Simulation summary

In3Al2P3As2 in R3m, no. 160 was studied in PET-OMat-S+D3(BJ) (machine-learned potential) (remark: without LO-TO splitting), where its highest zone-center phonon equals 438 cm-1. Within optB88-vdW, Zr2V3Ir in R-3m, no. 166 is found to have a density of states within about 0.2 eV of the Fermi level of 0.738 states/eV per atom. Sc2HfRh2 in P-3m1, no. 164 was studied in SCAN, where its calculated band gap equals 0.00 eV. Within r²SCAN+rVV10, HfNbSe3Te in P3m1 is found to have a lowest optical phonon at the zone centre (negative if imaginary) of 24.18 cm⁻¹. Hg3SSe2 in P3m1, no. 156 (2 GPa) was studied in r2SCAN, where its volume equals 27.4 Å³/atom. Within PBEsol, HfTiBS in P-3m1, no. 164 is found to have a formation energy of -1.20 eV/atom. Within PBEsol, β-cristobalite SiO2 in I-42d, no. 122 is found to have a volume of 15.1 Å³/atom. Measurements on SiO2 (P3221) find a volume of 12.55 Å³/atom (diffraction). Within r2SCAN, InGa2Al2As5 in Imm2 is found to have a lattice constant a of 4.069 Å, a lattice constant b of 20.38 Å, a lattice constant c of 5.746 Å, a density of 4.758 g/cm³ and a mean distance to the nearest neighbour of 2.470 Å. S in P3_221, no. 154 (uniaxial [0001] strain of +0.75%) was studied in PET-OMat-S+D3(BJ) (machine-learned potential), where its energy relative to the unstrained cell equals 0.527 meV/atom and its uniaxial stress, positive in tension equals 0.956 GPa. Within r2SCAN, Rh2CuGa in Fm-3m (on the lattice of Rh2CuSn) is found to have a density of states within about 0.2 eV of the Fermi level of 1.020 states/eV per atom, a mean Fermi velocity of 3.492 10⁵ m/s, a Drude plasma energy (mean over directions) of 5.755 eV and a resistivity times mean free path, ρλ (mean over directions) of 7.918 10⁻¹⁶ Ω m². CdGaSbTe in R3m, no. 160 ((0001) biaxial strain, ε = +0.75%) was studied in HSE06, where its volume equals 32.3 Å³/atom. Ti6ZnAs2 in P-62m, no. 189 was studied in PBEsol, where its resistivity at 300 K equals 53.0 μΩ cm. BeCd3Se4 in P-43m, no. 215 was studied in BEEF-vdW, where its volume equals 26.7 Å³/atom. CaScTeSe in R3m (on the lattice of CaYTeSe) was studied in HSE03, where its density of states within about 0.2 eV of the Fermi level equals 0.522 states/eV per atom and its mean Fermi velocity equals 4.261 10⁵ m/s. Within PBEsol, ScNiGe in P-62m, no. 189 is found to have a volume of 15.0 Å³/atom. Within HISS, Au2AgZn in P4/mmm, no. 123 (12 GPa) (remark: without LO-TO splitting) is found to have a highest zone-center phonon of 204 cm-1. SrSnO3 in Cmcm (+1.6% uniaxial strain along [100]) was studied in CHGNet 0.3.0+D3(BJ) (machine-learned potential), where its volume equals 13.6 Å³/atom. Experiment gives unstrained SrSnO3 (Pnma) a volume of 13.13 Å³/atom (diffraction). Within PBEsol, CoPt4Cd in P4/mmm, no. 123 is found to have a magnetic moment of 0.45 μB/atom. Within PBEsol, LaAgAlIn in F-43m, no. 216 is found to have a calculated band gap of 0.00 eV. Within r2SCAN, TaIr3Al2 in P4/mmm, no. 123 (remark: doubtful) is found to have an electron-phonon coupling constant λ of 0.398. Within r2SCAN, Zn3PI3 in Pm, no. 6 is found to have an electron effective mass of 0.20 m_e. Pd2Co3 in I4/mmm, no. 139 was studied in r2SCAN, where its volume equals 12.6 Å³/atom. Cs2Ag2ThS4 in C2/m, no. 12 was studied in PBEsol, where its static dielectric constant equals 11.8. Within PBEsol, Ca2WO5 in C2, no. 5 is found to have a shear modulus (Hill average) of 31.15 GPa, a Young's modulus (Hill average) of 83.45 GPa, a Poisson's ratio (Hill average) of 0.340, a longitudinal speed of sound in a polycrystal of 5.158 km/s and a transverse speed of sound in a polycrystal of 2.541 km/s.